Simulation summary

Task: estimate the rSCAN result for Al1 Sb1 (space group R-3m, rhombohedral) (at 4 GPa).
Answer: volume 21.4 Å³/atom
Measurements on Al1 Sb1 (F-43m) at ambient pressure find a volume of 28.86 Å³/atom (diffraction).

Q: What does DFT (PBEsol) give for N4 Sc3 Zr1 (space group Pm-3m, cubic)?
A: The volume is 11.3 Å³/atom.

Task: estimate the MACE-MPA-0 (machine-learned potential) result for LiCdPO4 (space group I-4) (+1.6% biaxial strain in the (110) plane).
Answer: volume 14.0 Å³/atom
As measured, unstrained LiCdPO4 (Pna21) has a volume of 11.54 Å³/atom (diffraction).

Task: estimate the PET-OMat-S (machine-learned potential) result for Au3 Co3 Fe2 (space group Pmmm, orthorhombic) (at 8 GPa).
Answer: volume 13.2 Å³/atom

Q: What does PET-OMat-S+D3(BJ) (machine-learned potential) give for demicheleite-(Cl) (BiSCl) (+4.5% uniaxial strain along [001])?
A: The volume is 25.6 Å³/atom.
In the lab, unstrained BiSCl (Pnma) shows a volume of 25.79 Å³/atom (diffraction).

Q: What does GFN1-xTB (tight binding) give for Co3 Ni1 Si4 (space group R3, rhombohedral) (+1.5% biaxial strain in the (0001) plane)?
A: The volume is 11.8 Å³/atom.

Q: What does DFT (PBE) give for O3 W1 (space group P-421m, tetragonal)?
A: The volume is 14.3 Å³/atom.
When O3 W1 (P21/c) is measured, the volume is 13.24 Å³/atom (diffraction).

Q: What does PBE+U give for Be1 Gd2 Ge3 (space group Fmmm, orthorhombic)?
A: The volume is 19.8 Å³/atom.